Calculated properties

- trigonal InCaGeH [P3m1, trigonal]: SevenNet-l3i5 (machine-learned potential) (remark: doubtful: it relaxed to a cell whose proportions differ from the given one's by over 8%) elastic constant C44 12.76 GPa, Poisson's ratio (Hill average) 0.354, longitudinal speed of sound in a polycrystal 3.655 km/s, transverse speed of sound in a polycrystal 1.737 km/s, elastic Debye temperature 210.2 K
- orthorhombic Zr<sub>3</sub>N<sub>2</sub>O<sub>3</sub> [Cmcm, orthorhombic]: r2SCAN+D3(BJ)-ATM formation energy -2.93 eV per atom
- trigonal YCsS<sub>2</sub>O<sub>8</sub> [P-3m1, trigonal]: DFT (PBEsol) (remark: doubtful) hole mass (harmonic mean over directions) 3.922 m_e
- tetragonal Pb<sub>2</sub>SnCGe<sub>2</sub> [I-4m2, tetragonal], +5.4% shear strain between [001] and [110]: HSE06 hybrid DFT computed band gap 0.00 eV
- trigonal Ca<sub>3</sub>Bi<sub>2</sub> (calcium bismuthide) [P-3m1, trigonal]: r2SCAN meta-GGA (remark: doubtful: it relaxed to a cell whose proportions differ from the given one's by over 8%) formation energy -1.03 eV per atom [lab value: formation enthalpy = -448 kJ/mol (La2O3 type (D5_2), 298 K)]
- hexagonal MnCd<sub>2</sub>O<sub>3</sub> [P6<sub>3</sub>mc, hexagonal]: DFT-LDA (remark: not the ground state; doubtful: it includes the strain energy of another functional's geometry) formation energy -1.18 eV per atom
- cubic spinel cadmium indate, +1% biaxial strain in the (110) plane: HSE06 hybrid DFT computed band gap 2.45 eV
- rhombohedral TiPbSc<sub>2</sub>O<sub>6</sub> [R3, rhombohedral]: vdW-DF3-opt1 (remark: without LO-TO splitting) highest zone-center phonon frequency 680 cm⁻¹
- tetragonal HfCdN<sub>2</sub> [I-42d, tetragonal], on the lattice of ZnHfN2: DFT (PBEsol) lowest optical phonon at the zone centre (negative if imaginary) 61.81 cm⁻¹, mean electronic relative permittivity 6.974, long-wavelength refractive index (mean over directions) 2.641, birefringence (extraordinary less ordinary index) 0.086
- tetragonal CuWTi [P4/nmm, tetragonal]: HISS+SOC computed band gap 0.00 eV
- orthorhombic IrMo [Cmmm, orthorhombic]: PBEsol+DMFT largest lasting moment of a d shell in the paramagnet 0.082 μB, largest instantaneous moment of a d shell 1.761 μB, mass enhancement of the quasiparticles 1.072
- Cu2HgO4 [I41/amd]: B3LYP+SOC computed smallest direct gap 2.811 eV
- AuCuHgGeS4 [I-4]: HISS+SOC mean electron effective mass 0.15 electron masses
- tetragonal CuRh<sub>2</sub>Hf [P4/mmm, tetragonal]: PET-OMat-S (machine-learned potential) formation energy -0.67 eV per atom
- orthorhombic Cu<sub>3</sub>Ru [Pmmm, orthorhombic], on the lattice of RuIr3: optB86b-vdW density of states within about 0.2 eV of the Fermi level 0.999 states/eV per atom, mean Fermi velocity 2.991 10⁵ m/s
- Ag5Al3 [P4/mmm]: r2SCAN meta-GGA volume 16.3 Å³ per atom
- Ba9Te2Se [C2/m]: BEEF-vdW formation energy -0.85 eV per atom
- hexagonal IrKS<sub>2</sub> [P6<sub>3</sub>/mmc, hexagonal]: r2SCAN meta-GGA density 6.112 g/cm³, mean distance to the nearest neighbour 2.589 Å, lattice constant a 3.709 Å, lattice constant c 13.48 Å, mean distance from the K site to its 6 nearest neighbours 3.104 Å
- IrPt2Fe [Pmmm]: PBEsol+SOC (remark: not the ground state) net magnetic moment 0.80 μB per atom
- cubic sodium sulfide: DFT (PBEsol) volume 22.8 Å³ per atom [lab value: volume = 23.39 Å³/atom (diffraction)]
- tetragonal AgCo<sub>2</sub>Hf [P4/mmm, tetragonal]: DFT (PBEsol) longitudinal speed of sound in a polycrystal 5.055 km/s, transverse speed of sound in a polycrystal 2.764 km/s, elastic Debye temperature 382.8 K
- tetragonal Fe<sub>2</sub>CaSi<sub>2</sub> [I4/mmm, tetragonal], -1% uniaxial strain along [100]: r2SCAN meta-GGA lattice constant c 10.53 Å, density 4.440 g/cm³, mean distance to the nearest neighbour 2.487 Å, shortest distance from Fe to its first shell of neighbours 2.361 Å, longest distance from Fe to its first shell of neighbours 2.377 Å, mean transverse strain 0.350 % [lab value: unstrained Fe2CaSi2 (I4/mmm): c = 10.185 Å (powder X-ray diffraction)]
- RbInPH [P63mc]: r2SCAN meta-GGA static dielectric constant 9.1
- orthorhombic In<sub>3</sub>NiLa<sub>4</sub> [Pmm2, orthorhombic]: HSE12s volume 30.6 Å³ per atom